Calculations on trigonal CdHgSTe in No. 156 (-0.5% uniaxial strain along [0001]) with PBE yield a V/N of 31 Å³/atom.

Calculations on orthorhombic Co3Ni2Cu3Al8 in No. 25 (at 20 GPa) with PBEsol yield a net magnetization of 0.0 μ_B/atom.

With PBEsol, we obtain for YAlO3 in R32 (+2.4% uniaxial strain along [1-100]) an average strain perpendicular to the loading direction of -0.816 %.

With PBEsol, we obtain for trigonal Cu2CdGeO4 in No. 164 (remark: doubtful: it includes the strain energy of another functional's geometry) a ΔEf of -0.7 eV atom⁻¹.

With PBEsol, we obtain for cubic sodium hexafluorogallate in No. 225 (on the lattice of Na3InF6) (remark: doubtful) a directionally averaged hole effective mass (harmonic mean) of 4.019 m_e.

Calculations on tetragonal Fe2PtPd in No. 139 with r²SCAN+rVV10 yield a calculated Eg of 0.0 eV.

With PBEsol, we obtain for KLiTa2O6 in R32 a ΔEf of -2.7 eV atom⁻¹.

Calculations on rhombohedral Sc2AlGaO6 in No. 146 with PW91 (remark: doubtful: it includes the strain energy of another functional's geometry) yield a ΔEf of -3.0 eV atom⁻¹.

With PBE, we obtain for Mn6SnGeC2 in P4/mmm (+2% uniaxial strain along [001]) a lattice parameter a of 3.834 Å, a lattice parameter c of 7.854 Å, a ρ of 7.838 g/cm³, a ⟨dNN⟩ of 2.082 Å, a d_min(Sn–first shell) of 2.711 Å and a longest Sn bond length in the first coordination shell of 2.830 Å.

With r2SCAN, we obtain for rhombohedral LaRuFe2O6 in No. 146 (remark: doubtful: it includes the strain energy of another functional's geometry) a ΔEf of -1.9 eV atom⁻¹.

With PBE, we obtain for hexagonal Zr4CdAlC2 in No. 187 (-1.5% biaxial strain in the (0001) plane) a lattice parameter a of 3.271 Å, a lattice parameter c of 15.08 Å, a ρ of 6.276 g/cm³, a ⟨dNN⟩ of 2.489 Å, a d_min(Cd–first shell) of 3.218 Å and a longest Cd bond length in the first coordination shell of 3.271 Å.

Calculations on ilmenite-type MgGeO3 in R-3 (at 6 GPa) with PBE0@PBE yield a calculated minimum direct band gap of 6.888 eV. As measured, MgGeO3 (Pbca) at ambient pressure has an optical gap of 5.68 eV (polycrystal, 295 K, diffuse reflectance).

With PBE+U, we obtain for monoclinic Mn4BiB3O10 in No. 8 a V/N of 12 Å³/atom.

With rev-vdW-DF2, we obtain for orthorhombic tin monoxide in No. 64 (started as Cmce (form 1)) a V/N of 18 Å³/atom. Experimentally, SnO (P4/nmm) has a volume of 17.46 Å³/atom (diffraction).

With LDA, we obtain for monoclinic Co2TiAl4 in No. 8 (-2.25% uniaxial strain along [001]) a V/N of 13 Å³/atom.

With HSE06, we obtain for a sheet of MoTe2 (+1.2% biaxial strain in its plane) a calculated minimum direct band gap of 1.411 eV.

With LAK, we obtain for monoclinic Hf2TiN3 in No. 12 (-3% uniaxial strain along [001]) a V/N of 11 Å³/atom.

Calculations on a sheet of Ga3As2N (on the lattice of Ga3P2N) with PBEsol yield a directionally averaged hole effective mass (harmonic mean) of 0.531 m_e.

With PBE, we obtain for MgCo22C6 in Fm-3m a V/N of 10 Å³/atom.

Calculations on tetragonal SnSiS4 in No. 82 with PET-OMat-S (machine-learned potential) yield a shear modulus (VRH average) of 10.76 GPa, an aggregate Young's modulus Y (VRH) of 26.34 GPa, an elastic stiffness constant C11 of 31.44 GPa, an elastic stiffness constant C12 of -1.29 GPa, an elastic stiffness constant C13 of 15.67 GPa and an elastic stiffness constant C33 of 28.63 GPa.

Calculations on 3R-MoSSe in No. 160 (+2% uniaxial strain along [11-20]) with r2SCAN (remark: doubtful) yield a me* of 0.63 m_e.

Calculations on beta-gallium oxide in No. 12 (-2% biaxial strain in the (100) plane) with PET-OMAD-S (machine-learned potential) yield an elastic strain energy of 6.324 meV per atom and an average in-plane stress (tensile positive) of -4.834 GPa.

With RPBE, we obtain for ZnS in P3m1 (-1.2% uniaxial strain along [0001]) a directionally averaged hole effective mass (harmonic mean) of 0.438 m_e. Experiment gives unstrained ZnS (phase not stated) a hole mass of 0.58 m_e.

Calculations on β-tin nitride with PBEsol yield a ΔEf of 0.2 eV atom⁻¹.

Calculations on orthorhombic MnPtTe2 in No. 44 (+3.6% biaxial strain in the (001) plane, other dimensions held) with PBEsol yield a near-Fermi-level density of states (DOS, window half-width ≈ 0.2 eV) of 0.646 states/eV per atom, a spin polarisation near the Fermi level of -15.73 %, a highest spin moment of any atom of 3.713 μB and an average in-plane stress (tensile positive) of 5.465 GPa.

With GFN1-xTB (tight binding), we obtain for monoclinic Al2GaP2As in No. 8 a shear modulus (VRH average) of 35.47 GPa, an aggregate Young's modulus Y (VRH) of 90.52 GPa, a Poisson's ratio νH in the Hill approximation of 0.276, an empirical Vickers hardness estimate of 5.356 GPa, a longitudinal acoustic velocity (polycrystalline average) of 5.895 km/s and a S-wave velocity of the polycrystalline material of 3.279 km/s.

Calculations on trigonal Zr2SSeTe2 in No. 156 (-2% uniaxial strain along [1-100]) with PBE+D3(BJ) yield a lattice parameter a of 3.687 Å, a lattice parameter c of 13.09 Å, a ρ of 5.838 g/cm³, a ⟨dNN⟩ of 2.714 Å, a d_min(S–first shell) of 2.544 Å and a longest S bond length in the first coordination shell of 2.548 Å.

Calculations on orthorhombic In2GaAs3 in No. 44 with HSEsol yield a calculated Eg of 0.5 eV.

With PBE, we obtain for corundum-type In2O3 in R-3c (+3.6% biaxial strain in the (0001) plane, other dimensions held) (remark: without LO-TO splitting) a highest-frequency Γ mode without LO–TO splitting of 498 cm⁻¹. In experiments on unstrained In2O3 (R-3c), the highest zone-centre phonon is 590.3 cm⁻¹ (powder, room-temperature Raman scattering).

Calculations on GaAl4P4As in R3m with WC yield a V/N of 21 Å³/atom.

With PBE, we obtain for cubic copper in No. 225 a ρ of 8.794 g/cm³, a ⟨dNN⟩ of 2.570 Å, a lattice parameter a of 3.634 Å and an average distance from the Cu site to its 12 nearest neighbors of 2.570 Å. Experiment gives it a density of 8.96 g/cm³ (fc cubic, 293 K) and a = 3.61 Å (cubic).

With RPBE, we obtain for tetragonal CsCu4Se3 in No. 123 (on the lattice of CsAu4Se3) a N(EF) of 0.478 states/eV per atom.